First-principles data

crystal & space group & case & method & average volume per atom [Å3/atom] & measured \\
\hline
tetragonal HfTa$_2$Nb$_3$C$_6$ & P4/mmm & - & optPBE-vdW & 11.6 & - \\
Ca2ZrTiO6 & C2/m & - & SevenNet-l3i5 (machine-learned potential) & 12.5 & - \\
Pb4CdTe2Se3 & Cm & - & PET-MAD-S 1.6 (machine-learned potential) & 31.1 & - \\
tetragonal RuIr$_3$ & I4/mmm & - & vdW-DF-cx & 14.0 & - \\
rhombohedral Pb$_3$Sn$_2$S$_4$Se & R3m & (0001) in-plane biaxial strain of -1.6% & r²SCAN & 25.9 & - \\
tetragonal Na$_2$HgSiS$_4$ & I$\bar{4}$2m & - & MS1 & 24.4 & - \\
L12 ZrPt$_3$ & Pm$\bar{3}$m & (001) in-plane biaxial strain of -0.75% & DFT-LDA & 15.5 & unstrained ZrPt3 (Pm-3m): volume = 15.88 Å³/atom (diffraction) \\
B2 MgSc & Pm$\bar{3}$m & - & DFT-LDA & 21.6 & - \\
rhombohedral BaSnO$_3$ & R$\bar{3}$c & - & MS-PBEl & 14.4 & BaSnO3 (Pm-3m): volume = 13.87 Å³/atom (diffraction) \\
cubic LuAu$_2$In & Fm$\bar{3}$m & - & DFT-LDA & 19.2 & volume = 19.84 Å³/atom (diffraction) \\
WN & P63mc & - & r²SCAN & 11.7 & WN (P-6m2): volume = 10.23 Å³/atom (diffraction) \\
hexagonal Mg$_2$PtSn & P6$_3$/mmc & - & r²SCAN-L & 19.6 & - \\
hexagonal LuTaN$_2$ & P6$_3$/mmc & - & DFT-LDA & 11.1 & - \\
hexagonal SrTe & P6$_3$/mmc & pressurized to 3 GPa & r²SCAN+D3(BJ) & 34.8 & - \\
tetragonal Ti$_2$SiC & P4/mmm & +1% axial strain in the [100] direction & DFT-LDA & 12.6 & - \\
Cu2AgAl3S6 & C2 & - & SevenNet-l3i5 (machine-learned potential) & 19.6 & - \\